DFT results

[DFT-r2SCAN] Ca2N2F [C2/c] (remark: without LO-TO splitting): highest phonon wavenumber at q = 0 (without LO–TO splitting) = 1249 cm^-1
[DFT-PBEsol] In2AlAs2P [Cm] (remark: without LO-TO splitting): highest phonon wavenumber at q = 0 (without LO–TO splitting) = 407 cm^-1
[DFT-PBEsol] CaCuMgSi2 [I-4m2], on the lattice of CaAgMgSi2 (remark: without LO-TO splitting): highest phonon wavenumber at q = 0 (without LO–TO splitting) = 396 cm^-1
[SevenNet-0+D3(BJ) (machine-learned potential)] YSeCl [F-43m] (remark: without LO-TO splitting): highest phonon wavenumber at q = 0 (without LO–TO splitting) = 184 cm^-1
[DFT-r2SCAN] Ca5B3O9F [Cm], at 6 GPa (remark: without LO-TO splitting): highest phonon wavenumber at q = 0 (without LO–TO splitting) = 1385 cm^-1
[r2SCAN+D3(BJ)] K2RhO2F [P-3m1] (remark: without LO-TO splitting): highest phonon wavenumber at q = 0 (without LO–TO splitting) = 522 cm^-1
[PET-MAD-S 1.6 (machine-learned potential)] InGa2AlSb4 [I-4], +2% uniaxial strain along [110] (remark: without LO-TO splitting): highest phonon wavenumber at q = 0 (without LO–TO splitting) = 295 cm^-1
[HSE06+D3] HgI2 [Cmc21], at 0.5 GPa (remark: without LO-TO splitting): highest phonon wavenumber at q = 0 (without LO–TO splitting) = 205 cm^-1 [experiment: HgI2 (red, P42/nmc) at ambient pressure: highest zone-centre phonon 144 cm⁻¹ (single crystal, B1g mode; some weaker modes not observed, Raman)]
[MACE-MPA-0 (machine-learned potential)] LaNi2P2 [I4/mmm], on the lattice of ZrNi2P2 (remark: without LO-TO splitting): highest phonon wavenumber at q = 0 (without LO–TO splitting) = 416 cm^-1
[DFT-r2SCAN] Mg2BeSe3 [Cc] (remark: without LO-TO splitting): highest phonon wavenumber at q = 0 (without LO–TO splitting) = 463 cm^-1
[r2SCAN+D3(BJ)] indium phosphide [P4/nmm] (remark: without LO-TO splitting): highest phonon wavenumber at q = 0 (without LO–TO splitting) = 258 cm^-1 [experiment: InP (zincblende, F-43m): highest zone-centre phonon 308.2 cm⁻¹ (4.2 K, quoted from earlier work)]
[DFT-r2SCAN] Ca2NI [P63/mmc], at 1.5 GPa (remark: without LO-TO splitting): highest phonon wavenumber at q = 0 (without LO–TO splitting) = 480 cm^-1
[MACE-MPA-0 (machine-learned potential)] NbMoCu6 [P4/mmm] (remark: without LO-TO splitting): highest phonon wavenumber at q = 0 (without LO–TO splitting) = 232 cm^-1
[DFT-PBEsol] NaPbH [P21/m] (remark: without LO-TO splitting): highest phonon wavenumber at q = 0 (without LO–TO splitting) = 1175 cm^-1
[HSEsol] BaAuSn [P63/mmc], -0.75% biaxial strain in the (11-20) plane (remark: without LO-TO splitting): highest phonon wavenumber at q = 0 (without LO–TO splitting) = 156 cm^-1
[r2SCAN+rVV10] silver tungsten sulfide [I-42m], +3% uniaxial strain along [100], other dimensions held (remark: without LO-TO splitting): highest phonon wavenumber at q = 0 (without LO–TO splitting) = 451 cm^-1
[DFT-PBEsol] tellurium dioxide [C2], at 6 GPa (remark: without LO-TO splitting): highest phonon wavenumber at q = 0 (without LO–TO splitting) = 705 cm^-1 [experiment: TeO2 (P41212): highest zone-centre phonon 786 cm⁻¹ (at 85 K, by Raman scattering, on a single crystal)]
[MACE-MPA-0 (machine-learned potential)] GaAlO3 [P21/m], on the lattice of ScAlO3 (remark: without LO-TO splitting): highest phonon wavenumber at q = 0 (without LO–TO splitting) = 703 cm^-1
[PET-OMat-S (machine-learned potential)] Rb2Se [Fdd2], on the lattice of Cs2Se (remark: without LO-TO splitting): highest phonon wavenumber at q = 0 (without LO–TO splitting) = 94 cm^-1
[DFT-r2SCAN] YScInN3 [P3m1] (remark: without LO-TO splitting): highest phonon wavenumber at q = 0 (without LO–TO splitting) = 604 cm^-1
[PET-OMat-S (machine-learned potential)] Zr2RuSi2 [Immm] (remark: without LO-TO splitting): highest phonon wavenumber at q = 0 (without LO–TO splitting) = 422 cm^-1
[vdW-DF3-opt2] NbAs [I41md], -1% biaxial strain in the (110) plane (remark: without LO-TO splitting): highest phonon wavenumber at q = 0 (without LO–TO splitting) = 281 cm^-1 [experiment: NbAs (I41md): highest zone-centre phonon 268 cm⁻¹ (at room temperature, by Raman spectroscopy, on a single crystal)]
[DFT-HSE06] Rh2Ni2Mg3In [Fmmm] (remark: without LO-TO splitting): highest phonon wavenumber at q = 0 (without LO–TO splitting) = 336 cm^-1
[PET-OMAD-S (machine-learned potential)] Sc3As2S [P-3m1], +3.6% biaxial strain in the (0001) plane (remark: without LO-TO splitting): highest phonon wavenumber at q = 0 (without LO–TO splitting) = 290 cm^-1